formula & space group & case & functional & remark & result & experiment \\
\hline
BaLuCuS$_2$Te & #63 & - & PET-OMAD-S (machine-learned potential) & - & lowest optical phonon at the zone centre (negative if imaginary) 22.11 cm⁻¹ & - \\
U$_2$NiZnSn$_2$ & #187 & +3% equibiaxial strain in (0001) & DFT-PBEsol & - & strain normal to the (0001) plane -3.148 % & - \\
Mg$_2$Zn$_3$Se$_2$O$_3$ & #1 & - & DFT-PBEsol & - & hole mass (harmonic mean over directions) 1.772 m_e & - \\
PdCuPSeS & Cmc21 & on the lattice of PdCuAsSeS & PBEsol+DMFT & - & largest lasting moment of a d shell in the paramagnet 0.039 μB; largest instantaneous moment of a d shell 0.920 μB; mass enhancement of the quasiparticles 1.020 & - \\
CdS & #160 & - & DFT (r2SCAN) & - & hole mass (harmonic mean over directions) 0.380 m_e & CdS (wurtzite, zincblende): hole mass 0.8 m_e (300 K) \\
Sc$_3$Co$_2$Zn & #123 & - & DFT-PBEsol & not the ground state; doubtful & lowest optical phonon at the zone centre (negative if imaginary) 90.72 cm⁻¹ & - \\
SnHg$_3$Se$_4$ & #121 & +1% strain applied along the [100] axis & hybrid DFT (HSE06) & - & calculated band gap 0.74 eV & - \\
Mn$_4$Bi$_3$ & #12 & - & PET-OMat-S (machine-learned potential) & - & formation energy 0.27 eV/atom & - \\
TaSeS & #166 & - & vdW-DF-cx & - & density of states within about 0.4 eV of the Fermi level 0.478 states/eV per atom & - \\
AuCuBr$_6$ & #148 & - & SevenNet-l3i5 (machine-learned potential) & - & formation energy -0.18 eV/atom & - \\
LaNi$_4$Al$_2$ & #139 & - & MACE-MPA-0 (machine-learned potential) & - & formation energy -0.47 eV/atom & - \\
zinc-blende ZnS & #216 & - & DFT (r2SCAN) & - & calculated smallest direct gap 2.719 eV & band gap 3.84 eV (β, zincblende) \\
IrRu$_4$Ag$_3$ & #156 & - & PET-OMat-S (machine-learned potential) & - & volume 15.2 Å³/atom & - \\
Mg4Hg2STe5 & P3m1 & - & TM & - & density of states within about 0.4 eV of the Fermi level 0.291 states/eV per atom & - \\
rock-salt YN & - & -1.6% equibiaxial strain in (110) & GW (G0W0@r2SCAN) & - & calculated smallest direct gap 1.100 eV & unstrained YN (Fm-3m): smallest direct gap 1.45 eV (powder, optical absorption edge) \\
In$_2$O$_3$ & #12 & at 10 gigapascals & DFT-PBEsol & - & hole mass (harmonic mean over directions) 1.168 m_e & - \\
Pb$_2$SnTi$_3$O$_9$ & #123 & - & DFT-PBEsol & - & formation energy -2.37 eV/atom & - \\
WMoGeSi3 & P4mm & - & DFT (r2SCAN) & - & calculated band gap 0.00 eV & - \\
Cu$_2$Cr$_3$VS$_8$ & #166 & - & DFT (r2SCAN) & - & net magnetic moment 0.66 μB/atom & - \\
HgBrI & #36 & - & DD-RSH-CAM & - & calculated smallest direct gap 4.217 eV; median energy of the optical transitions 7.861 eV & HgBrI (alloy, Cmc21): band gap 2.7 eV (approximate absorption edge from UV-vis diffuse reflectance) \\
Ca$_3$ZnO & #221 & +2% equibiaxial strain in (110) & hybrid DFT (HSE06) & - & calculated band gap 0.00 eV & - \\
CsRb$_2$MnO$_4$ & #121 & - & DFT (r2SCAN) & doubtful & hole mass (harmonic mean over directions) 5.202 m_e & - \\
Cr$_5$Si & #164 & - & DFT-PBEsol & - & density of states within about 0.2 eV of the Fermi level 0.778 states/eV per atom & - \\
CH$_3$N$_3$O$_2$Se & #2 & at 2 gigapascals & HSE06+D3(BJ) & - & calculated smallest direct gap 5.021 eV & - \\
Ni$_4$Au$_2$Ag$_3$ & #12 & using the Pd$_4$Au$_2$Ag$_3$ cell parameters & DFT (r2SCAN) & - & mean distance to the nearest neighbour 2.673 Å; mean distance from the Ni site to its 12 nearest neighbours 2.837 Å & - \\
C$_{14}$H$_{18}$Br$_2$At$_2$N$_2$ & #2 & -0.75% strain applied along the [100] axis & B1WC & - & calculated band gap 3.48 eV & - \\
ordered In$_{0.5}$Al$_{0.5}$BP$_2$ & #121 & - & DFT-PBEsol & - & volume 16.6 Å³/atom & - \\
Bi$_3$O$_4$Br & #123 & - & LAK & - & volume 19.0 Å³/atom & Bi3O4Br (Pnna): volume 19.23 Å³/atom (diffraction) \\
NiPtO$_4$ & #164 & - & rVV10 & - & volume 11.1 Å³/atom & - \\
CaV$_2$O$_6$ & #12 & +1.2% equibiaxial strain in (001) & hybrid DFT (HSE06) & - & calculated smallest direct gap 4.600 eV; energy relative to the unstrained cell 1.006 meV/atom; mean in-plane stress, positive in tension 0.976 GPa & - \\
Ti$_2$Fe$_3$Al & #123 & +2% strain applied along the [001] axis & DFT (r2SCAN) & - & density of states within about 0.2 eV of the Fermi level 0.840 states/eV per atom; energy relative to the unstrained cell 4.478 meV/atom; uniaxial stress, positive in tension 6.247 GPa & - \\
Sr$_4$Au$_3$Sn & #25 & - & hybrid DFT (HSE06) & - & density of states within about 0.2 eV of the Fermi level 0.499 states/eV per atom & - \\